Simulation summary

With r2SCAN+SOC, we obtain for HfSiO4 in I41/amd a V/N of 10.8 Å³/atom. Measurements on it find a volume of 10.73 Å³/atom (diffraction).
With LDA, we obtain for FeCoNi in P3m1 (-1% uniaxial strain along [0001]) a net magnetization of 1.51 μB per atom. As measured, unstrained Fe0.333Co0.333Ni0.333 (alloy, Fm-3m) has a saturation moment per atom of 1.702 μB (5 K, SQUID magnetometry).
With PBEsol, we obtain for InAlAsBi in Pmm2, no. 25 (in the unit cell of InAlAsSb) (remark: without LO-TO splitting) a top zone-centre optical mode of 320 cm⁻¹.
With EAM (force field), we obtain for FeCu₄ in R3̄m, no. 166 a V/N of 11.8 Å³/atom.